DFT results

V3Mo2 [R-3m], -2.25% uniaxial strain along [0001] / AM05 / D(E) averaged from about 0.2 eV below to about 0.2 eV above E$_F$: 0.951 states/eV per atom / elastic strain energy: 2.762 meV per atom / uniaxial stress (tension positive): -2.538 GPa
AlCoIrTa [#47], in the TaRuIrAl lattice / DFT (PBEsol) / D(E) averaged from about 0.2 eV below to about 0.2 eV above E$_F$: 0.680 states/eV per atom / mean carrier speed at the Fermi energy: 3.778 10⁵ m/s / near-E$_F$ spin polarization: 25.86 % / largest single-site spin moment (m$_{max}$): 0.874 μ_B
Al$_2$NiSi [#194] / MS-PBEl / D(E) averaged from about 0.2 eV below to about 0.2 eV above E$_F$: 0.488 states/eV per atom
NiSc$_3$Zn$_2$ [#123] / DFT (LDA) / D(E) averaged from about 0.2 eV below to about 0.2 eV above E$_F$: 0.781 states/eV per atom
Fe$_3$O$_5$Sr$_2$ [#65] / DFT (PBEsol) / D(E) averaged from about 0.2 eV below to about 0.2 eV above E$_F$: 0.641 states/eV per atom / near-E$_F$ spin polarization: -55.90 % / largest single-site spin moment (m$_{max}$): 2.559 μ_B
L12 Co$_3$Ta [#221], ε$_{biax}$ = +2.4% in the (111) plane, all other strains zero / LAK / D(E) averaged from about 0.2 eV below to about 0.2 eV above E$_F$: 0.675 states/eV per atom / mean carrier speed at the Fermi energy: 2.707 10⁵ m/s / elastic strain energy: 25.23 meV per atom / average in-plane stress (tensile positive): 13.02 GPa
Rh [#194], under biaxial strain of -2% in the (0001) plane / vdW-DF2 / D(E) averaged from about 0.2 eV below to about 0.2 eV above E$_F$: 1.772 states/eV per atom / elastic strain energy: 16.71 meV per atom / average in-plane stress (tensile positive): -9.008 GPa
VSnS2Se2 [Pm], at 6 GPa / rVV10 / D(E) averaged from about 0.2 eV below to about 0.2 eV above E$_F$: 0.515 states/eV per atom / near-E$_F$ spin polarization: 39.86 % / largest single-site spin moment (m$_{max}$): 0.715 μ_B
TiF [R-3m], -2% biaxial strain in the (0001) plane / vdW-DF2 / D(E) averaged from about 0.2 eV below to about 0.2 eV above E$_F$: 0.344 states/eV per atom / mean carrier speed at the Fermi energy: 1.821 10⁵ m/s
CoGa$_2$Rh$_3$ [#10] / optPBE-vdW / D(E) averaged from about 0.2 eV below to about 0.2 eV above E$_F$: 0.943 states/eV per atom / near-E$_F$ spin polarization: -69.62 % / largest single-site spin moment (m$_{max}$): 1.907 μ_B
Al$_3$NbNi$_2$ [#123] / DFT (LDA) / D(E) averaged from about 0.2 eV below to about 0.2 eV above E$_F$: 0.404 states/eV per atom
Hf$_4$N [#221] / SCAN+rVV10 / D(E) averaged from about 0.2 eV below to about 0.2 eV above E$_F$: 0.815 states/eV per atom
AsBGaSb [#25] / OFR2 / D(E) averaged from about 0.2 eV below to about 0.2 eV above E$_F$: 0.033 states/eV per atom
Ba$_3$Ca [#123] / DFT (r2SCAN) (remark: doubtful: the average over energy may be far from the value at the Fermi level itself, and can even change the other way) / D(E) averaged from about 0.2 eV below to about 0.2 eV above E$_F$: 1.446 states/eV per atom
L10 NiFe [P4/mmm], +3.6% shear strain between [001] and [100] / DFT (PBEsol) / D(E) averaged from about 0.2 eV below to about 0.2 eV above E$_F$: 0.636 states/eV per atom / mean carrier speed at the Fermi energy: 4.486 10⁵ m/s / near-E$_F$ spin polarization: -33.52 % / largest single-site spin moment (m$_{max}$): 2.608 μ_B / elastic strain energy: 6.371 meV per atom / shearing stress (τ): 5.172 GPa [lab value: unstrained NiFe (alloy, Fm-3m): ordered moment 2.6 μB (for Fe, neutron diffuse scattering)]
Cr$_2$TiW [#225] / DFT (LDA) / D(E) averaged from about 0.2 eV below to about 0.2 eV above E$_F$: 0.952 states/eV per atom / mean carrier speed at the Fermi energy: 4.581 10⁵ m/s / G$_{Hill}$: 77.84 GPa / Hill Young's modulus E$_H$: 211.8 GPa / C$_{11}$: 421.8 GPa / C$_{12}$: 168.9 GPa
Au2MgZn [P4/mmm] / DFT (PBEsol) / D(E) averaged from about 0.2 eV below to about 0.2 eV above E$_F$: 0.239 states/eV per atom / G$_{Hill}$: 28.30 GPa / Hill Young's modulus E$_H$: 78.32 GPa / C$_{11}$: 127.7 GPa / C$_{12}$: 106.4 GPa / C$_{13}$: 107.3 GPa
MgSrZn$_2$ [#166] / BLYP / D(E) averaged from about 0.2 eV below to about 0.2 eV above E$_F$: 0.663 states/eV per atom / mean carrier speed at the Fermi energy: 5.291 10⁵ m/s
PdRhZn$_2$ [#123] / DFT (PBEsol) / D(E) averaged from about 0.2 eV below to about 0.2 eV above E$_F$: 0.236 states/eV per atom / G$_{Hill}$: 78.39 GPa / Hill Young's modulus E$_H$: 206.2 GPa / C$_{11}$: 303.6 GPa / C$_{12}$: 100.9 GPa / C$_{13}$: 155.1 GPa
HfZr2TiN4 [P-6m2] / DFT (LDA) / D(E) averaged from about 0.2 eV below to about 0.2 eV above E$_F$: 0.279 states/eV per atom
Bi$_2$O$_2$Te [#139], under biaxial strain of +1.6% in the (110) plane / LDA (VWN) / D(E) averaged from about 0.2 eV below to about 0.2 eV above E$_F$: 0.078 states/eV per atom
AgCaMg [#107] / SCAN (remark: doubtful) / D(E) averaged from about 0.2 eV below to about 0.2 eV above E$_F$: 0.470 states/eV per atom
Nb2AsP [R3m], on the lattice of Hf2AsP / HSE12s / D(E) averaged from about 0.2 eV below to about 0.2 eV above E$_F$: 0.754 states/eV per atom / mean carrier speed at the Fermi energy: 4.777 10⁵ m/s
AlCuNiTi [#216] / SCAN+rVV10 / D(E) averaged from about 0.2 eV below to about 0.2 eV above E$_F$: 0.476 states/eV per atom / mean carrier speed at the Fermi energy: 3.468 10⁵ m/s